crystal & space group & system & functional & remark & result & observed \\
\hline
Hf₂TiVO₈ & C2/m & - & PBEsol & doubtful & D(E) averaged from about 0.4 eV below to about 0.4 eV above E_F 0.263 states/eV per atom; DOS spin polarization near E_F 96.55 % & - \\
ordered Si₀.₅Ge₀.₅ & P6₃/mmc & -1.2% strain applied along the [11-20] axis & PBEsol & without LO-TO splitting & top zone-centre optical mode 474 cm⁻¹ & Si0.5Ge0.5 (diamond-type random alloy, Fd-3m): highest zone-centre phonon 490 cm⁻¹ (film, 300 K, Raman scattering) \\
HfZrS2Se2 & P-3m1 & +2% biaxial strain in the (0001) plane & HSEsol & - & computed energy band gap 0.96 eV & - \\
ordered NaTa₀.₅Nb₀.₅O₃ & R3 & -1.5% isotropic strain within the (0001) plane & PET-OMat-S (machine-learned potential) & without LO-TO splitting & top zone-centre optical mode 775 cm⁻¹ & - \\